At the LDA level, Pd (space group Fm-3m) shows a cell volume per atom of 14.2 Å³/atom. As measured, it has a volume of 14.75 Å³/atom (diffraction).
At the r2SCAN level, InScC3N6 (space group R3c) shows a cell volume per atom of 13.8 Å³/atom.
At the EAM (force field) level, Al4TaTi (space group F222) shows a cell volume per atom of 17.5 Å³/atom.
At the PBE+D3(BJ) level, In2BSb3 (space group Imm2) (-1.2% uniaxial strain along [001]) shows a cell volume per atom of 28.4 Å³/atom.